{"formula": "copper manganese chromium fluoride CuMnCrF₆", "sg": "P-31c", "xc": "PBE+U", "magnetic moment [μB/atom]": 0.89}
{"formula": "B₂NSb", "sg": "P-6m2", "xc": "rev-vdW-DF2", "atomic volume [Å³ per atom]": 15.6}
{"formula": "SnSSe", "sg": "P3m1", "case": "constrained to the GeSSe lattice", "xc": "PBE+D3(BJ)", "remark": "doubtful", "c11 [GPa]": 184.0}
{"formula": "GeSi2C2Sn", "sg": "Cm", "case": "+1.5% uniaxial strain along [010]", "xc": "r2SCAN", "density of states N(E) averaged over approximately EF ± 0.2 eV [states/eV per atom]": 0.028, "strain energy per atom [meV per atom]": 2.069, "σ_uniaxial (tensile > 0) [GPa]": 3.042}
{"formula": "scandium silver zirconium oxide ScAgZr₂O₆", "sg": "I-42m", "xc": "optB88-vdW", "calculated band gap [eV]": 2.01}
{"formula": "KLiHI", "sg": "P4mm", "case": "(100)-plane biaxial strain: +1.5%", "xc": "PET-MAD-S 1.6 (machine-learned potential)", "atomic volume [Å³ per atom]": 28.3}
{"formula": "GeHf₅N₈", "sg": "Pm", "xc": "PBE", "remark": "doubtful", "average electron effective mass [mₑ]": 0.45}
{"formula": "CSi₃", "sg": "P3m1", "xc": "LDA", "atomic volume [Å³ per atom]": 14.3}
{"formula": "europium palladium arsenide EuPd₂As₂", "sg": "P4/mmm", "xc": "PET-OMat-S (machine-learned potential)", "formation energy per atom [eV/atom]": -0.78}
{"formula": "ordered CdS₀.₅Se₀.₅", "sg": "R-3m", "xc": "PBEsol", "density of states N(E) averaged over approximately EF ± 0.2 eV [states/eV per atom]": 0.231, "average electron speed at the Fermi level [10⁵ m/s]": 3.191, "GH [GPa]": 33.64, "E_VRH [GPa]": 88.20, "c11 [GPa]": 119.6, "c12 [GPa]": 55.47}
{"formula": "LiAg3Cl4", "sg": "C2/m", "case": "+1.5% biaxial strain in the (001) plane", "xc": "PBE", "atomic volume [Å³ per atom]": 21.2}
{"formula": "platinum nickel silicide PtNiSi₂", "sg": "Pmn2₁", "case": "+0.75% [010] uniaxial strain", "xc": "MACE-MPA-0 (machine-learned potential)", "strain energy per atom [meV per atom]": 0.365, "σ_uniaxial (tensile > 0) [GPa]": 1.111}
{"formula": "intermetallic Fe₂Pt₃Ni₃", "sg": "Cmmm", "case": "-1.5% [010] uniaxial strain", "xc": "EAM (force field)", "strain energy per atom [meV per atom]": 0.702, "σ_uniaxial (tensile > 0) [GPa]": -1.186}
{"formula": "ordered W₀.₅Mo₀.₅S₂", "sg": "P-6m2", "case": "P = 1 GPa", "xc": "GFN1-xTB (tight binding)", "remark": "without LO-TO splitting", "ω_max(Γ) [1/cm]": 448}
{"formula": "magnesium zinc oxide MgZn₂O₃", "sg": "P3m1", "case": "P = 6 GPa", "xc": "HSE06@PBE", "calculated band gap [eV]": 3.07, "expt.": "MgZn2O3 (alloy, P63mc): band gap = 3.99 eV (film, optical transmission)"}
{"formula": "intermetallic Zn₂PtGa", "sg": "F-43m", "xc": "SevenNet-0 (machine-learned potential)", "c11 [GPa]": 97.43, "c12 [GPa]": 126.1, "c44 [GPa]": 18.13}
{"formula": "SrGeTeSe6", "sg": "P312", "xc": "LDA", "remark": "doubtful: it includes the strain energy of another functional's geometry", "formation energy per atom [eV/atom]": -0.27}
{"formula": "intermetallic Pt₃Zn₃Sn₂", "sg": "Pmm2", "case": "-2% [100] uniaxial strain", "xc": "r2SCAN", "lattice parameter a [Å]": 4.711, "cell parameter along the b axis [Å]": 6.090, "c-axis length [Å]": 4.643, "density ρ [g/cc]": 12.70, "mean distance to the closest neighbouring atom [Å]": 2.656, "d_min(Sn–first shell) [Å]": 2.677}
{"formula": "ordered In₀.₂Ga₀.₄Al₀.₄P", "sg": "R3m", "xc": "PET-OMat-S (machine-learned potential)", "atomic volume [Å³ per atom]": 21.9}
{"formula": "lead nickel fluoride Pb₂NiF₆", "sg": "Cmce", "xc": "PBE+U", "lattice parameter a [Å]": 17.13, "cell parameter along the b axis [Å]": 5.847, "c-axis length [Å]": 5.837}
{"formula": "rock-salt GaAs", "xc": "PBEsol", "bulk modulus B0 [GPa]": 85, "expt.": "GaAs (phase not stated): bulk modulus = 76.7 GPa (78 K, adiabatic)"}
{"formula": "MgFe4Ag3O8", "sg": "C2/m", "xc": "PBE+U", "lattice parameter a [Å]": 10.83, "cell parameter along the b axis [Å]": 6.210, "c-axis length [Å]": 6.660, "conventional unit cell angle β [deg]": 124.5}
{"formula": "NaSnSb", "sg": "P4/nmm", "xc": "PBEsol", "formation energy per atom [eV/atom]": -0.13}
{"formula": "rock-salt YN", "sg": "Fm-3m", "case": "(001)-plane biaxial strain: -0.8%", "xc": "PBEsol", "strain energy per atom [meV per atom]": 2.605, "mean in-plane normal stress in the tension-positive convention [GPa]": -3.333}
{"formula": "CsRbAgBiCl6", "sg": "F-43m", "xc": "PBEsol", "average electron effective mass [mₑ]": 0.37}
{"formula": "ScSbTe₃", "sg": "C2", "xc": "LDA", "calculated Eg (direct) [eV]": 0.252}
{"formula": "NaLaFeTaO6", "sg": "F-43m", "case": "at 6 GPa", "xc": "PBEsol+U", "magnetic moment [μB/atom]": 0.50}
{"formula": "ordered W₀.₅Mo₀.₅Te₂", "case": "freestanding sheet, uniaxial Δa/a0 = +6%, with a the shortest lattice vector", "xc": "HSE03", "calculated Eg (direct) [eV]": 1.115}
{"formula": "tantalum tungsten silicide TaW₃Si₈", "sg": "C2/m", "case": "+2% [100] uniaxial strain", "xc": "PBE", "density of states N(E) averaged over approximately EF ± 0.4 eV [states/eV per atom]": 0.222, "strain energy per atom [meV per atom]": 7.375, "σ_uniaxial (tensile > 0) [GPa]": 8.389}
{"formula": "TaNbCN", "sg": "Cm", "xc": "PBE", "lattice parameter a [Å]": 7.743, "cell parameter along the b axis [Å]": 3.006, "c-axis length [Å]": 5.204, "density ρ [g/cc]": 11.08, "mean distance to the closest neighbouring atom [Å]": 2.232, "conventional unit cell angle β [deg]": 132.1}
{"formula": "zinc iron nickel oxide ZnFeNiO₄", "sg": "Imma", "xc": "PBE", "magnetic moment [μB/atom]": 0.00}
{"formula": "ordered Ga₀.₂Al₀.₈P", "sg": "Imm2", "xc": "LDA", "minimum optical phonon frequency ω_min at the Γ point (imaginary modes negative) [1/cm]": 89.38}